DFT results

| formula | space group | case | experimental value | method | remark | result |
|---|---|---|---|---|---|---|
| MnCrAl intermetallic | P4/nmm, No. 129 | - | - | GGA-PBEsol | - | V/N 12 A^3/atom |
| dinickel boride (Ni$_2$B) | I4/mcm, No. 140 | ε_[001] = -1.2%, uniaxial | unstrained Ni2B (I4/mcm): volume = 8.82 Å³/atom (diffraction) | HISS | - | V/N 8 A^3/atom |
| CoNiCuAl$_3$ intermetallic | P3m1, No. 156 | +1.6% (11$\bar{2}$0) biaxial strain, out-of-plane dimension fixed | - | r²SCAN | - | calculated bandgap energy 0.0 eV |
| yttrium tungsten oxide Y$_6$WO$_{12}$ | R$\bar{3}$, No. 148 | ε_[0001] = +2.4%, uniaxial | - | GGA-PBEsol | - | lowest ω$_{opt}$(Γ) (< 0 if imaginary) 110.1 1/cm |
| Al₂GaInO₆ | R3̄, No. 148 | - | - | r2SCAN+D3(BJ) | doubtful | directionally averaged hole effective mass (harmonic mean) 1.902 m0 |
| Al$_4$AsSb$_3$ | Amm2, No. 38 | - | - | r²SCAN | - | calculated minimum vertical band gap 0.846 eV |
| Sc$_2$TiRh$_3$ intermetallic | Cmmm, No. 65 | - | - | r²SCAN | - | V/N 16 A^3/atom |
| V$_4$GaC$_2$P | P$\bar{6}$m2, No. 187 | - | - | GGA-PBEsol | - | V/N 11 A^3/atom |